DFT results

HSE06 hybrid DFT run on BaCa2FeO5 [Immm] finished: magnetic moment per atom = 0.44 μB/atom
r²SCAN+SOC run on cubic BaFeO3 [Pm-3m], +2.4% isotropic strain within the (111) plane finished: magnetic moment per atom = 0.80 μB/atom [experiment: unstrained BaFeO3 (cubic perovskite, Pm-3m): saturation moment per atom 0.7 μB (powder, in a saturating field, magnetisation)]